Calculated properties

CuZn2AlTe4 [#121] | DFT-HSE06 | calculated band gap 2.25 eV
CaV2O6 (calcium metavanadate) [#12] | r2SCANh | calculated band gap 4.19 eV
CaCu2Si2 [I4/mmm] | DFT-r2SCAN | calculated band gap 0.00 eV
NaInS2 [#122] | DFT-HSE06 | calculated band gap 3.02 eV; vs experiment: NaInS2 (R-3m): band gap 2.3 eV
MgO (magnesia) | DFT-HSE06 | calculated band gap 6.61 eV; vs experiment: band gap 7.8 eV
Lu6WO12 [R-3] | DD-RSH-CAM with spin-orbit coupling | calculated band gap 5.49 eV
orthorhombic Sr2Si [Pnma] | DFT-HSE06 | calculated band gap 0.79 eV
LuTiTaO6 [#14] | PBE0 | calculated band gap 6.04 eV
defect chalcopyrite HgGa2Se4 [I-4] | G0W0 with spin-orbit coupling | calculated band gap 1.96 eV; vs experiment: band gap 1.95 eV (300 K, unpolarized, optical absorption)
spinel ZnFeCrO4 [#74] | DFT-r2SCAN | calculated band gap 0.66 eV
Sc2TeSe2 [#71] | DD-r2SCANH with spin-orbit coupling | calculated band gap 1.26 eV
Cd2SnGeP4 [#82] | DFT-HSE06 | calculated band gap 1.41 eV
Ga4SnSb2Se [I-42m] | DFT-HSE06 | calculated band gap 0.66 eV
GeSi7 [#217] | DFT-HSE06 | calculated band gap 1.12 eV
1T-platinum(IV) sulfide | r2SCAN+D4 | calculated band gap 0.87 eV; vs experiment: band gap 0.7 eV (powder, quoted from Hulliger)
KSeO2F (potassium fluoroselenite) [#11] | DFT-HSE06 | calculated band gap 4.78 eV
YAG (yttrium aluminum garnet) [#230] | G0W0 with spin-orbit coupling | calculated band gap 7.41 eV; vs experiment: band gap 6.6 eV (garnet)
TiV2O4 [#12] | DFT-HSE06 | calculated band gap 1.15 eV
ThOTe (thorium oxytelluride) [#129] | r2SCAN+rVV10 | calculated band gap 0.59 eV; vs experiment: optical gap 1.45 eV (at an unstated temperature, by optical absorption, on a single crystal)
SiSe (silicon monoselenide) [#36] | evGW0 | calculated band gap 1.45 eV
Na2HgO2 [I4/mmm] | DFT-HSE06 | calculated band gap 2.95 eV
Ga2AlTe3 [#12] | evGW0 | calculated band gap 2.50 eV
Ba7B4S13 [#15] | DFT-HSE06 | calculated band gap 3.47 eV
Ra2Si [#62] | DFT-HSE06 | calculated band gap 0.22 eV
AlPO4 [I-4] | DFT-HSE06 | calculated band gap 7.79 eV; vs experiment: AlPO4 (phase not stated): optical gap 8.1 eV
BaFe2O4 (barium monoferrite) [#36] | DFT-HSE06 | calculated band gap 4.68 eV
SrCaLaBiO6 [#7] | DFT-HSE06 | calculated band gap 4.08 eV
AgHg2BS4 [Pmn21] | an optimally tuned hybrid with spin-orbit coupling | calculated band gap 1.77 eV
Y5Pt3 [P63/mcm] | DFT-r2SCAN | calculated band gap 0.00 eV
CaBi2Te4 [#166] | DFT-HSE06 | calculated band gap 1.11 eV
In2HfF6 [#164] | HSE06+D3 | calculated band gap 1.77 eV
Er3Au3Sb4 [I-43d] | r2SCAN+rVV10 (remark: 4f levels left out) | calculated band gap 0.78 eV